[r2SCAN] NiTaF6 (P4/mmm), P4/mmm order with 33% unlike pairs: net magnetic moment μ = 0.25 μ_B/atom
[mBEEF] RuMn4Zr5 (P4/mmm) (remark: doubtful: the run may have ended in a false, metastable or unconverged electronic or spin state): net magnetic moment μ = 0.65 μ_B/atom
[PBEsol] FeY2O4 (I4/mmm), at 2 GPa: net magnetic moment μ = 0.36 μ_B/atom
[PBEsol] Ga2AgPt4Fe (P4/mmm) (remark: not the ground state): net magnetic moment μ = 0.44 μ_B/atom
[vdW-DF2] FeSi (iron monosilicide) (P21/c), +1.6% uniaxial strain along [100], other dimensions held: net magnetic moment μ = 0.43 μ_B/atom [observed: unstrained FeSi (phase not stated): saturation moment per atom 0.1 μB (5 K, disordered alloy, per Fe atom, magnetisation measurements)]
[PBEsol+SOC] full-Heusler FeCo2Si: net magnetic moment μ = 1.30 μ_B/atom [observed: saturation moment per atom 1.49 μB (at 4.2 or 5 K)]
[r2SCAN+SOC] AlB2-type chromium diboride (P6/mmm): net magnetic moment μ = 0.67 μ_B/atom
[MS1] FeCoNi (Pnma): net magnetic moment μ = 1.67 μ_B/atom [observed: Fe0.3333Co0.3333Ni0.3333 (alloy, Fm-3m): saturation moment per atom 1.7 μB (5 K, SQUID magnetometry)]
[rVV10+SOC] Co3Mn (P4/mmm): net magnetic moment μ = 1.84 μ_B/atom [observed: Co0.75Mn0.25 (alloy, Fm-3m): saturation moment per atom 0.5 μB (magnetisation)]
[LDA] AuCo7 (Fm-3m): net magnetic moment μ = 1.38 μ_B/atom
[PBEsol] CuMg7O8 (R-3m), at 15 GPa: net magnetic moment μ = 0.06 μ_B/atom
[rev-vdW-DF2] Ir2CoNi13 (P4/mmm): net magnetic moment μ = 0.55 μ_B/atom
[r2SCAN+SOC] L21 AlVMn2 (remark: doubtful): net magnetic moment μ = 0.50 μ_B/atom [observed: saturation moment per atom 0.485 μB (L21, 5 K)]
[HSE06] MnAs2O6 (P-31m): net magnetic moment μ = 0.56 μ_B/atom
[r2SCAN] Pb3HfMn2O9 (P-3m1): net magnetic moment μ = 0.00 μ_B/atom
[PBEsol] Ni3Co3PtMn (Amm2): net magnetic moment μ = 1.25 μ_B/atom